First-principles data

When monoclinic ordered Ta₂.₅Nb₂.₅Ge₃ (space group Cm) is calculated with PET-OMat-S (machine-learned potential), the mean atomic volume is 17 Å3/atom.
When tetragonal ordered Sn₀.₁Si₀.₄Ge₀.₅ (space group I4̄) (-0.5% uniaxial strain along [001]) is calculated with r2SCAN, the mean atomic volume is 22 Å3/atom.
When tetragonal strontium tin lead oxide (Sr₂SnPbO₆) (space group P4mm) is calculated with LDA, the mean atomic volume is 14 Å3/atom.
When orthorhombic thorium iron selenide (ThFeSe₃) (space group Cmcm) is calculated with r2SCAN (remark: doubtful: it includes the strain energy of another functional's geometry), the E_f is -1.1 eV per atom.
We ran PBEsol on 8H-SiC (space group P63mc) (+1% biaxial strain in the (0001) plane) and found that its lowest q = 0 optical phonon frequency ν_opt (minus sign if imaginary) is 109.4 cm-1 and its average electronic part of the relative permittivity is 7.213. When unstrained SiC (phase not stated) is measured, the electronic permittivity is 6.7 (approximate).
When tetragonal copper scandium oxide (CuScO₂) (space group P4/mmm) is calculated with LDA, the E_f is -2.2 eV per atom.
When hexagonal SbNbSe₂Te₂ (space group P6̄m2) is calculated with PBE+D3(BJ), the mean atomic volume is 24 Å3/atom.
When 4H-Ge (space group P6₃/mmc) (+1.5% biaxial strain in the (10-10) plane) is calculated with PBEsol, the c-axis length is 13.36 angstrom, the D_calc is 5.132 g/cm^3, the ⟨dNN⟩ is 2.467 angstrom, the min. Ge–1NN distance is 2.467 angstrom, the first-shell Ge bond distance (max.) is 2.507 angstrom and the strain perpendicular to the (101̄0) plane is -0.794 %. When unstrained Ge (4-layer polytype, P63/mmc) is measured, a = 3.99, c = 13.107 Å (powder X-ray diffraction refinement). When unstrained Ge (diamond cubic, Fd-3m) is measured, the density is 5.323 g/cm³ (293 K).
We ran PBE on cubic scandium ruthenium carbide (ScRu₃C) (space group Pm3̄m) and found that its lowest q = 0 optical phonon frequency ν_opt (minus sign if imaginary) is 123.4 cm-1.
We ran PBE on tetragonal lead titanium manganese oxide (Pb₂TiMnO₆) (space group P4/mmm) and found that its mean atomic volume is 12 Å3/atom.
When hexagonal tantalum aluminum carbide (Ta₂Al₃C₄) (space group P6₃/mmc) is calculated with PBEsol, the mean atomic volume is 11 Å3/atom.
When cubic intermetallic PdNi (space group Pm3̄m) is calculated with rSCAN, the near-Fermi-level density of states (DOS, window half-width ≈ 0.2 eV) is 1.098 states/eV per atom, the average Fermi velocity is 3.757 10⁵ m/s, the spin polarization P close to the Fermi level is -80.16 % and the largest atomic spin magnetic moment is 0.923 μ_B.
We ran PBEsol on ZrMnAu (space group C2/m) and found that its mean atomic volume is 17 Å3/atom.
When B1 InN is calculated with rev-vdW-DF2, the speed of sound (shear waves, polycrystal) is 3.472 km s⁻¹ and the Debye temperature (elastic) is 486.7 K. Measurements on InN (wurtzite, P63mc) find a Debye temperature of 660 K (calorimetric, calorimetry).
We ran PBE on a sheet of NbSn3S8 and found that its work function Φ is 5.9 eV.
We ran r2SCAN on tetragonal HfNbCN (space group P4/mmm) and found that its mean atomic volume is 11 Å3/atom.